Calculated properties

compound  space group  case  functional  remark  result  measured
1T-SnSe2  P-3m1  sheet, 4 layers  PBE+rVV10L  -  E$_{vac}$ − E$_{CBM}$ 5.33 eV  SnSe2 (P-3m1): electron affinity 5.18 eV (n-type)
hcp Al  P63/mmc  neutral Al interstitial, 48-atom cell  DFT (PBEsol)  doubtful  DOS within ~0.4 eV of E$_{F}$ 0.439 states/eV per atom  -
NbO$_{4}$Y  P2$_{1}$/c  -  DFT (PBEsol)  -  V/N 13.0 Å³/atom  NbO4Y (C2/c): volume 12.36 Å³/atom (diffraction)
GeSiO4  Cc  -  HSE06@PBE  -  theoretical widest gap in the density of states around E$_{F}$ 5.909 eV; theoretical E$_{LUMO}$ − E$_{HOMO}$ 5.909 eV  -
Cu$_{2}$Te$_{2}$Tl  I4/mmm  -  DFT (PBEsol)  -  length of lattice vector a 3.915 Å; cell parameter along the c axis 15.33 Å; ρ$_{calc}$ 8.292 g/cm^3; average nearest-neighbour interatomic distance 2.776 Å; smallest interatomic separation 2.598 Å  c = 15.21 Å (single crystal, single-crystal X-ray diffraction)
Co4SiGe3  Cm  (010) surface, 5.5 Å film  r2SCAN meta-GGA  doubtful: it includes the strain energy of another functional's geometry  specific surface energy 1.85 J m-2  -
ordered In$_{0.875}$Al$_{0.125}$P$_{0.25}$As$_{0.75}$  Pm  -  PBEsol+D3(BJ)  doubtful: it includes the strain energy of another functional's geometry  heat of formation -0.13 eV/atom  -
Li3As  Pm-3m  (111) surface, 6.8 Å film  DFT-LDA  doubtful: it includes the strain energy of another functional's geometry  specific surface energy 0.60 J m-2  -
Si$_{2}$Ta(001) slab  I4/mmm  4.1 Å slab  DFT (PBE)  -  DOS within ~0.2 eV of E$_{F}$ 0.787 states/eV per atom  -
CoP$_{2}$V(11$\bar{2}$0) slab  P6$_{3}$/mmc  8.2 Å slab  MACE-MPA-0 (machine-learned potential)  -  specific surface energy 1.85 J m-2  -
α-Ga$_{2}$O$_{3}$  -  -  HSE06@PBE  -  theoretical smallest valence-to-conduction band gap at the same k-point 4.148 eV  smallest direct gap 5.3 eV (α (corundum))
CaF$_{4}$Mg  P4/mmm  Na$_{\mathrm{Ca}}$, sublattice concentration 1/4  MACE-MPA-0 (machine-learned potential)  -  substitutional energy 5.42 eV  -
Fe$_{3}$Mn  P$\bar{6}$m2  neutral Vac$_{\mathrm{Fe}}$ (next to 12 Fe), 36 atoms/cell  DFT-LDA  -  DOS within ~0.4 eV of E$_{F}$ 1.208 states/eV per atom  -
zinc-blende GaAs  F-43m  neutral As-on-Ga antisite, 32-atom cell, As-rich  r2SCAN meta-GGA  doubtful: it includes the strain energy of another functional's geometry  defect formation enthalpy ΔH$_{f}$ 1.39 eV  -
Ge$_{2}$Ni$_{3}$PtSi$_{2}$  Amm2  Al$_{\mathrm{Ni}}$ (10-fold site), sublattice concentration 1/12  r2SCAN meta-GGA  -  DOS within ~0.4 eV of E$_{F}$ 0.330 states/eV per atom  -
ordered W$_{0.75}$Mo$_{0.25}$Si$_{2}$  P2/m  Mn$_{\mathrm{W}}$ (site 1 of 2), sublattice concentration 1/6  DFT (PBEsol)  -  substitutional energy 0.42 eV  -